DFT results

- WZ InP: SevenNet-0 (machine-learned potential) mean atomic volume 26.3 Å³/atom [expt.: InP (F-43m): volume = 25.27 Å³/atom (diffraction)]
- InAg3O2 (space group No. 64), -0.5% (100) biaxial strain: PBEsol maximum distance from Ag to its first-shell neighbors 2.061 Å
- BaPbZrRuO6 (space group No. 99): PBE ρ_calc 7.463 g/cm3, average nearest-neighbor distance 2.174 Å, a-axis lattice constant 4.118 Å, c 8.302 Å, average distance from the Ru site to its first coordination shell 1.955 Å
- WMoS4, 2D slab: PBE average nearest-neighbor distance 2.414 Å, thickness d from the bottommost to the topmost atom 3.133 Å, a-axis lattice constant 3.186 Å, length of lattice vector b 5.519 Å, average nearest-neighbor distance at the 3-coordinate S site 2.416 Å
- MgIn3 (space group No. 221): PBEsol N(E) within ~0.2 eV of EF 0.390 states/eV per atom, average vF 12.78 10⁵ m/s, Voigt–Reuss–Hill shear modulus 9.38 GPa, VRH Young's modulus 26.33 GPa, elastic constant C11 54.84 GPa, elastic constant C12 40.96 GPa
- Hf2ZrSe3Te3 (space group No. 156), -0.5% (0001) biaxial strain: PBEsol N(E) within ~0.2 eV of EF 0.260 states/eV per atom
- wurtzite CdS, -1.6% (0001) biaxial strain: PET-MAD-S 1.6+D3(BJ) (machine-learned potential) lowest zone-centre optic mode frequency (negative when imaginary) 37.07 1/cm
- ZrTaC2 (space group No. 123): PET-OMat-S (machine-learned potential) heat of formation -0.80 eV/atom
- Hf3S4Se2 (space group P3m1): PBE+D3(BJ) mean atomic volume 22.4 Å³/atom
- zinc-blende SnGe: GFN1-xTB (tight binding) Voigt–Reuss–Hill shear modulus 22.37 GPa, VRH Young's modulus 60.20 GPa, total energy with respect to the P-3m1 structure -87.56 meV/atom, Poisson's ratio (Voigt–Reuss–Hill average) 0.345, calculated Vickers hardness (empirical relation) 3.378 GPa, polycrystalline longitudinal sound velocity 4.107 km s⁻¹
- RuFe (space group No. 65): r²SCAN N(E) within ~0.2 eV of EF 0.802 states/eV per atom, average vF 4.454 10⁵ m/s, near-EF spin polarization 18.05 %, largest local spin magnetic moment μ_spin 3.056 Bohr magnetons
- Mg2ZrO4 (space group No. 74): PBEsol (remark: doubtful) hole effective mass (harmonic mean over directions) 1.764 m₀
- NbZrCN (space group No. 123), at 8 gigapascals: WC electronic DOS g(EF) 0.339 states/eV per atom, average vF 8.114 10⁵ m/s
- GaTaCGe (space group No. 156): PBEsol ρ_calc 8.809 g/cm3, average nearest-neighbor distance 2.166 Å, a-axis lattice constant 3.148 Å, average distance from the Ta site to its first coordination shell 2.554 Å
- TaMo7 (space group No. 12), at 8 gigapascals: PBE mean atomic volume 15.7 Å³/atom
- CoCu (space group No. 187): PBEsol ρ_calc 9.237 g/cm3, average nearest-neighbor distance 2.467 Å, a-axis lattice constant 2.467 Å, c 4.179 Å, average nearest-neighbor distance at the 12-coordinate Cu site 2.498 Å